At the DFT-PBEsol level, AlB3N2P2 (R3m) shows a mean atomic volume of 9.9 Å³ per atom.
At the PET-OMat-S (machine-learned potential) level, SnSi5C4Ge2 (P3m1) (-1% uniaxial strain along [1-100]) shows a mean atomic volume of 14.5 Å³ per atom.
At the PBE+D3(BJ) level, ordered Sn0.25Ge0.75O2 (Immm) shows a calculated minimum direct energy gap of 0.985 eV.
According to revPBE, Be4La2YScO10 (P1) (-3% uniaxial strain along [001]) has a calculated minimum direct energy gap of 4.343 eV.
According to MACE-MPA-0 (machine-learned potential), B4AlP4As (Imm2) has a bulk modulus B of 114 GPa.
According to HSE06@PBE, Si2GeO6 (C2) (-0.5% uniaxial strain along [010]) has a calculated minimum direct energy gap of 6.774 eV.
According to DFT (LDA), Mg2Cd3Sn3O8 (P4mm) (remark: doubtful: it includes the strain energy of another functional's geometry) has a heat of formation of -1.47 eV/atom.
According to r²SCAN+rVV10, GeBi2Te4 (R3m) (+3% biaxial strain in the (0001) plane) has a strain energy of 12.23 meV per atom and a ⟨σ_∥⟩ (tension positive) of 1.942 GPa.
At the AM05 level, Nb2TiVSe8 (C2/m) shows a density of states within about 0.4 eV of the Fermi energy of 0.622 states/eV per atom, a DOS spin polarization near E_F of 22.69 % and a largest local spin magnetic moment μ_spin of 1.195 Bohr magnetons.
At the HSE06@PBE level, Be2C (Fm-3m) (+0.8% biaxial strain in the (110) plane) shows a calculated band gap E_g of 1.85 eV.
According to DFT-PBEsol, Mn2Co2N (Cmmm) (+4.5% shear strain between [010] and [100]) has a nearest-neighbor distance averaged over all atoms of 1.880 angstrom, a shortest N nearest-neighbour distance of 1.857 angstrom and a maximum distance from N to its first-shell neighbors of 1.915 angstrom.
At the GFN1-xTB (tight binding) level, Ag (Fm-3m) shows a bulk modulus B of 112 GPa. In experiments on Ag (Fm-3m), the bulk modulus is 100.7 GPa (300 K).
At the RPBE level, TiSiO4 (C2) (+0.5% biaxial strain in the (001) plane) shows a calculated band gap E_g of 3.87 eV.
According to DFT-PBEsol, ordered Hf0.75Ti0.25N (Pm-3m) (-1.5% biaxial strain in the (001) plane) has a density of states within about 0.2 eV of the Fermi energy of 0.365 states/eV per atom.
According to DFT-PBEsol, ordered Ge0.5Si0.5O2 (Cmmm) (+2.4% biaxial strain in the (001) plane, other dimensions held) has a lowest zone-centre optic mode frequency (negative when imaginary) of 193.5 cm^-1 and an average ε_∞ of 4.009.
According to DFT (r2SCAN), Ca3LaCr2O8 (Amm2) has a magnetization M of 0.04 μ_B/atom.
At the DFT-PBEsol level, NaVS2 (R-3m) (on the lattice of NaVSe2) shows a nearest-neighbor distance averaged over all atoms of 2.627 angstrom and a mean S-site bond distance (CN = 3) of 2.497 angstrom.
At the DFT-PBE level, ScAlO3 (R3) (R3 order with 62% unlike pairs) (remark: doubtful: it includes the strain energy of another functional's geometry) shows a heat of formation of -3.19 eV/atom.
At the MACE-MPA-0+D3(BJ) (machine-learned potential) level, ordered SnS1.25Se0.75 (P3m1) (-3% biaxial strain in the (0001) plane) shows a strain energy of 21.97 meV per atom and a ⟨σ_∥⟩ (tension positive) of -5.256 GPa.
At the DFT (LDA) level, GaAl2As2Sb (P3m1) shows a bulk modulus B of 66 GPa.
According to DFT (LDA), Ba2CdTeS6 (I4/m) (at 1.5 GPa) has a density of states within about 0.2 eV of the Fermi energy of 0.216 states/eV per atom.
According to DFT (LDA), PbSiCSn (P3m1) (on the lattice of GeSiCSn) has a density of states within about 0.2 eV of the Fermi energy of 0.335 states/eV per atom.
According to DFT (r2SCAN), Heusler TiFe2Sn (Fm-3m) (-1.6% biaxial strain in the (001) plane) has a mean atomic volume of 13.2 Å³ per atom. Measurements on unstrained TiFe2Sn (Fm-3m) find a volume of 14.01 Å³/atom (diffraction).
At the GLLB-SC level, 6H-ZnS (-3% biaxial strain in the (0001) plane) shows an effective mass of electrons of 0.20 m₀. Experiment gives unstrained ZnS (phase not stated) an electron mass of 0.28 m_e (300 K).